Pb3ZrHf2O9 (Pm)
functional: LDA
hole effective mass (harmonic mean over directions): 0.583 m0

Na4LiF5 (I4/mmm)
functional: r²SCAN
electron band mass: 0.63 m0

FeRhNi2 (Pmm2)
functional: MACE-MPA-0 (machine-learned potential)
ΔH_f: -0.06 eV atom⁻¹

LaYTi2O6 (Pm)
functional: PBEsol
magnetic moment per atom: 0.20 μB per atom

Al (I4/mmm)
functional: LDA
mean atomic volume: 16.4 Å^3/atom
observed: Al (Fm-3m): volume 16.60 Å³/atom (diffraction)

Cd2Zn2S3Se (P3m1)
functional: r²SCAN
remark: doubtful: it includes the strain energy of another functional's geometry
ΔH_f: -0.86 eV atom⁻¹

HfNi12Ga3 (P4/mmm), -1% biaxial strain in the (001) plane
functional: LDA
remark: doubtful
density of electronic states g(E) within roughly 0.4 eV on either side of the Fermi level: 0.757 states/eV per atom

WMo (Cmmm)
functional: PBE
distance from tungsten to the furthest atom in its first coordination sphere: 2.746 Å

AlB3N3P (Pmm2)
functional: vdW-DF-cx
calculated smallest valence-to-conduction band gap at the same k-point: 1.550 eV

Li4MnTe3O12 (P2)
functional: PBE+U
mean atomic volume: 11.4 Å^3/atom

MnCoNi6 (C2/m), (001) plane strained biaxially by -0.5%
functional: PBEsol
density of electronic states g(E) within roughly 0.2 eV on either side of the Fermi level: 1.328 states/eV per atom
spin polarisation in the vicinity of the Fermi level: -62.14 %
highest spin moment of any atom: 3.086 μ_B

Fe6AuSn4 (R-3m)
functional: PBEsol
a-axis lattice constant: 5.350 Å
c: 20.64 Å
ρ_calc: 9.804 g/cm³
mean distance to the closest neighbouring atom: 2.546 Å

ScHS2 (Cmc21), +1.5% biaxial strain in the (010) plane
functional: PBE+D3(BJ)
mean atomic volume: 19.1 Å^3/atom

TiMoCSi (R3m), shear strain of +1.2% between the [11-20] and [1-100] directions
functional: r²SCAN
mean distance to the closest neighbouring atom: 2.240 Å
smallest first-neighbour distance of titanium: 2.096 Å
distance from titanium to the furthest atom in its first coordination sphere: 2.101 Å

Cd2Zn (I4/mmm)
functional: PBEsol
calculated E_gap: 0.00 eV

CuAu-ordered Ga2AsP (P-4m2), -1.5% biaxial strain in the (001) plane
functional: PBEsol
hole effective mass (harmonic mean over directions): 0.148 m0
strain energy: 4.149 meV/atom
⟨σ_∥⟩ (tension positive): -2.024 GPa

FeNiB2 (Pmn21), uniaxial strain ∥ [100]: +0.75%
functional: CHGNet 0.3.0 (machine-learned potential)
mean atomic volume: 8.0 Å^3/atom

CdPbSe2 (P4mm), external pressure of 1 GPa
functional: rev-vdW-DF2
density of electronic states g(E) within roughly 0.2 eV on either side of the Fermi level: 0.193 states/eV per atom
avg. Fermi velocity v_F: 4.781 10⁵ m/s

HfZr2SiS8 (Pmm2)
functional: PBEsol
ΔH_f: -0.97 eV atom⁻¹

Ta2W2MoN5 (C2), external pressure of 2 GPa
functional: PBE
density of electronic states g(E) within roughly 0.2 eV on either side of the Fermi level: 0.404 states/eV per atom

SnGeO2, sheet, +2.4% uniaxial strain along a shortest lattice vector, other dimensions held
functional: HSEsol
electron affinity (EA): 2.34 eV

In3GaTe4 (P3m1)
functional: GLLB-SC
calculated E_gap: 0.41 eV

InAl3O6 (R3)
functional: r²SCAN
mean atomic volume: 9.4 Å^3/atom

Li2CoCl4 (Cmmm)
functional: PBE
distance from cobalt to the furthest atom in its first coordination sphere: 2.453 Å